{"formula": "intermetallic TiFe2Zn", "sg": "P4/mmm, No. 123", "xc": "SevenNet-0 (machine-learned potential)", "remark": "doubtful: it relaxed to a cell whose proportions differ from the given one's by over 8%", "G_VRH [GPa]": 59.12, "VRH Young's modulus [GPa]": 160.8, "c11 [GPa]": 217.8, "c12 [GPa]": 164.1, "c13 [GPa]": 158.6, "c33 [GPa]": 371.4}
{"formula": "GeBi2Te4", "sg": "R-3m, No. 166", "case": "(10-10)-plane biaxial strain: +1%", "xc": "rVV10", "volume [Å³ per atom]": 34.4, "observed": "unstrained GeBi2Te4 (R-3m): volume 29.61 Å³/atom (diffraction)"}
{"formula": "intermetallic Y2Sn3", "sg": "Cmcm, No. 63", "xc": "HISS", "theoretical band gap [eV]": 0.00}
{"formula": "nickel digermanide", "sg": "Cmce, No. 64", "case": "(010)-plane biaxial strain: -2%", "xc": "PBEsol", "remark": "doubtful", "strain-induced change in total energy [meV per atom]": 9.019}
{"formula": "intermetallic PtAgCu2Al6", "sg": "P3m1, No. 156", "xc": "PBEsol", "near-Fermi-level density of states (DOS, window half-width ≈ 0.2 eV) [states/eV per atom]": 0.295}
{"formula": "CrP2Se6", "sg": "R3", "case": "-1.5% biaxial strain in the (0001) plane", "xc": "HSE06", "highest spin moment of any atom [μB]": 3.078}
{"formula": "intermetallic Ti3Sn", "sg": "Pm-3m, No. 221", "case": "(110)-plane biaxial strain: -2.4%", "xc": "PBEsol+DMFT", "maximum PM-phase persistent d-shell moment [μB]": 0.380, "maximum short-time (τ = 0) d-shell moment [μB]": 1.701, "quasiparticle mass renormalisation": 1.329}
{"formula": "C8H4N2Se2", "sg": "P21/c", "case": "on the lattice of C8H4N2S2", "xc": "r²SCAN+D3(BJ)", "hole eff. mass (directional harmonic avg.) [m_0]": 2.231}
{"formula": "cesium indium cadmium chloride CsInCdCl6", "sg": "P312, No. 149", "xc": "PBEsol", "remark": "doubtful", "hole eff. mass (directional harmonic avg.) [m_0]": 7.397}
{"formula": "CoGeO3", "sg": "R32", "case": "spins alternating (10-10) planes", "xc": "HSE06", "theoretical band gap [eV]": 2.70}
{"formula": "Co5Pd2Ni5", "sg": "C2/m", "case": "-1% biaxial strain in the (010) plane", "xc": "PET-OMat-S (machine-learned potential)", "strain-induced change in total energy [meV per atom]": 1.771, "⟨σ∥⟩ (tension positive) [GPa]": -2.498}
{"formula": "indium scandium nitride InSc4N5", "sg": "I4/m, No. 87", "case": "(001)-plane biaxial strain: +0.75%", "xc": "optB88-vdW", "hole eff. mass (directional harmonic avg.) [m_0]": 0.446}
{"formula": "rhodium zinc arsenide Rh4Zn3As", "sg": "I4/mmm, No. 139", "xc": "HSE06", "theoretical band gap [eV]": 0.00}
{"formula": "intermetallic Ca2MgCo2", "sg": "Immm, No. 71", "xc": "r2SCAN", "remark": "doubtful: it relaxed to a cell whose proportions differ from the given one's by over 8%; without LO-TO splitting", "ω_max(Γ) [cm⁻¹]": 272}
{"formula": "molybdenum gold oxide Mo4Au3O12", "sg": "Im-3, No. 204", "case": "(001)-plane biaxial strain: +2%", "xc": "r2SCAN", "volume [Å³ per atom]": 12.3}
{"formula": "TaSe2", "sg": "R3m", "case": "at 6 GPa", "xc": "HSE06+D3(BJ)", "c13 [GPa]": 34.94, "c33 [GPa]": 168.4, "c44 [GPa]": 43.48, "isotropic Poisson ratio (VRH)": 0.244}